Simulation summary

compound  space group  case  theory  cell volume per atom [Å³ per atom]  measured
rhombohedral RhPd4Pt3  R-3m, rhombohedral  -  PBE  15.2  -
Fe2CoIr  Imm2  no spin  r2SCAN+rVV10  11.3  -
tetragonal CsCuMoSe4  I-4, tetragonal  -  HSEsol  28.4  -
monoclinic KB2H7  Cm, monoclinic  non-spin-polarized  PBE  11.5  -
monoclinic Tl5Tm2Bi3Te10  P2/m, monoclinic  -  r2SCAN+rVV10  34.1  -
monoclinic Cs2HfTe3  C2/c, monoclinic  non-spin-polarized  PBE  46.7  -
Ce6GdTh  I4mm  -  r²SCAN  29.8  -
tetragonal UNi2Ge2  I4/mmm, tetragonal  -  r²SCAN  16.1  volume 15.96 Å³/atom (diffraction)
RhVO4  Cmcm  -  r²SCAN  12.0  -
orthorhombic PHF2  Cmc21, orthorhombic  -  r2SCAN+rVV10  14.4  -
monoclinic Lu4CuFe2O12  C2, monoclinic  -  r2SCAN+U  11.4  -
cubic K3SbSe3  P213, cubic  -  r2SCAN+rVV10  32.7  volume 33.51 Å³/atom (diffraction)
LiBaInP2  C2/c  -  PBE  25.2  -
cubic potassium hexafluororhenate(IV)  Fm-3m, cubic  -  r²SCAN  16.2  K2ReF6 (P-3m1): volume 15.34 Å³/atom (diffraction)
CuCoF6  P321  -  r²SCAN  10.6  -
LiGaGe  P63mc  -  r2SCAN+rVV10  16.9  volume 17.07 Å³/atom (diffraction)
monoclinic Na2LaIO6  P21, monoclinic  -  PBE  13.9  -
trigonal Ca3ZnMn2N4  P3m1, trigonal  -  r2SCAN+rVV10  13.7  -
MnZrI6  P-31c  -  r2SCAN+U+rVV10  37.7  -
BaSb  P-6m2  -  r2SCAN+rVV10  42.7  -
monoclinic molybdenum pentoxide  C2/c, monoclinic  -  HSE06  14.9  -
monoclinic PdSeS  P21, monoclinic  -  r2SCAN+rVV10  20.6  -
tetragonal LiGaSiO4  I-4, tetragonal  -  PBE  12.3  LiGaSiO4 (R3): volume 11.64 Å³/atom (diffraction)
LiSc5S8  P-1  -  r²SCAN  20.6  -